DFT results

1. Pd5Ge (C2/m): PBEsol volume 14.6 Å³/atom
2. Pd2CuAl3 (P-3m1): HSE06 volume 13.9 Å³/atom
3. Br5Fr2P (I4mm): r²SCAN volume 41.3 Å³/atom
4. AgBaSb (P-6m2): LDA volume 29.7 Å³/atom [observed: AgBaSb (P63/mmc): volume = 30.99 Å³/atom (diffraction)]